Simulation summary

Compound & Symmetry & System & Method & Remark & Result & experimental value \\
\hline
almandine garnet Al$_{2}$Fe$_{3}$Si$_{3}$O$_{12}$ & - & - & HSE06 & - & K$_{0}$ 175 GPa & bulk modulus = 169 GPa (garnet, adiabatic) \\
carobbiite (KF) & - & - & LDA & - & atomic volume 17.2 A^3/atom & volume = 19.11 Å³/atom (diffraction) \\
AlCaLiF$_{6}$ (LiCAF) & - & - & PBE0 & - & atomic volume 11.7 A^3/atom & volume = 11.57 Å³/atom (diffraction) \\
perovskite CuKF$_{3}$ & I4/mcm & - & r2SCAN+D3 & - & E$_{f}$ -2.40 eV atom⁻¹ & - \\
CdGeP$_{2}$ chalcopyrite & - & structure relaxed at the r²SCAN level & DD-r2SCANH with spin-orbit coupling & - & calculated bandgap 1.70 eV & band gap = 1.8 eV \\
hexagonal Pt$_{2}$B (platinum boride) & P6$_{3}$/mmc & - & SCAN & - & atomic volume 12.6 A^3/atom & - \\
tetragonal KN3 & I4/mcm & - & r2SCAN & - & ε$_{inf}$ 2.48 & electronic permittivity = 2.3 \\
gamma-Ni$_{31}$Si$_{12}$ & - & - & HSE06 & - & spin moment per Ni atom 0.00 μ_B & - \\
orthorhombic Cs$_{2}$CdSn$_{3}$Se$_{8}$ (cesium cadmium tin selenide) & P2$_{1}$2$_{1}$2$_{1}$ & - & r2SCAN & - & E$_{f}$ -0.80 eV atom⁻¹ & - \\
BaFe12O19 & P63/mmc & - & PBE0 & - & calculated lowest direct bandgap 3.91 eV & - \\
hexagonal TaB$_{2}$ & - & - & r2SCAN+rVV10 & - & E$_{f}$ -0.70 eV atom⁻¹ & formation enthalpy = -52 kcal/mol (hexagonal) \\
tetragonal InPS$_{4}$ & I$\bar{4}$ & structure relaxed at the r²SCAN level & G₀W₀@PBE & - & calculated lowest direct bandgap 3.87 eV & band gap = 3.44 eV \\
Rb & Im-3m & - & RPBE & - & a-axis length 5.859 Å & a = 5.63 Å (bcc) \\
MnP-type IrSi & - & - & r2SCAN+D4 & - & calculated bandgap 0.00 eV & - \\
M'-TaYO$_{4}$ & - & - & r2SCAN+D4 & - & calculated lowest direct bandgap 4.99 eV & TaYO4 (C2/c): band gap = 5.0 eV (transmittance) \\
monazite CePO$_{4}$ & - & - & vdW-DF-cx & - & calculated lowest direct bandgap 0.09 eV & - \\
wolframite InTaO4 & P2/c & - & PBE0 & - & calculated bandgap 6.10 eV & - \\
monoclinic InBr$_{3}$ (indium bromide) & C2/m & - & PBE0 & - & E$_{f}$ -0.98 eV atom⁻¹ & formation enthalpy = -428.9 kJ/mol (298 K) \\
cubic YbB$_{6}$ (ytterbium boride) & Pm$\bar{3}$m & - & HSE06 & - & magnetic moment per atom 0.00 μB per atom & - \\
monoclinic Bi$_{2}$CdS$_{4}$ (bismuth cadmium sulfide) & C2/m & - & HSE06 & - & calculated lowest direct bandgap 2.34 eV & - \\
pseudowollastonite-type SrSiO$_{3}$ & - & - & HSE06+D3 & - & E$_{f}$ -3.21 eV atom⁻¹ & formation enthalpy = -1633.9 kJ/mol (298 K) \\
K2SO4 & Pnma & - & r2SCAN & - & C$_{33}$ 60.6 GPa; C$_{44}$ 14.0 GPa; C$_{66}$ 20.6 GPa & - \\
cubic Er$_{3}$Al$_{5}$O$_{12}$ (erbium aluminum oxide) & Ia$\bar{3}$d & - & rVV10 & - & E$_{f}$ -3.50 eV atom⁻¹ & - \\
scacchite (MnCl$_{2}$) & - & - & r2SCAN+D3 & D3 may have made this false & E$_{f}$ -1.69 eV atom⁻¹ & formation enthalpy = -481.4 kJ/mol (298 K, quoted from the National Bureau of Standards tables) \\
monoclinic Tl$_{2}$Te$_{3}$ (thallium telluride) & Cc & - & HSE06 & - & E$_{f}$ -0.20 eV atom⁻¹ & Tl2Te3 (C2/c): formation enthalpy = -90.2 kJ/mol (at 298 K, by electromotive force measurements) \\
rhombohedral LuFe$_{2}$O$_{4}$ (lutetium iron oxide) & R$\bar{3}$m & - & rev-vdW-DF2 & in its own antiferromagnetic order & magnetic moment per atom 0.00 μB per atom & saturation moment per atom = 0.4143 μB (charge-ordered layered rhombohedral-derived, magnetisation) \\
HT-CoLiO2 & - & on the r2SCAN+U structure & DD-RSH-CAM & - & calculated lowest direct bandgap 6.90 eV & - \\
NaCl-type GdN & - & - & BLYP & - & spin moment per Gd atom 6.83 μ_B & GdN (Fm-3m): ordered moment = 7 μB (film, 79.4 nm, for Gd, SQUID saturation magnetisation) \\
perovskite RbMnF3 & Pm-3m & - & r2SCANh & - & E$_{f}$ -3.09 eV atom⁻¹ & - \\
orthorhombic SrGa$_{2}$S$_{4}$ (strontium gallium sulfide) & Fddd & - & HSEsol & - & E$_{f}$ -1.35 eV atom⁻¹ & - \\
tetragonal ADA (NH$_{6}$AsO$_{4}$) & - & - & HSE06+D3 & - & atomic volume 9.2 A^3/atom & volume = 9.53 Å³/atom (diffraction) \\
Zn2In2S5 & R3m & - & r2SCAN & - & atomic volume 22.1 A^3/atom & volume = 22.00 Å³/atom (diffraction) \\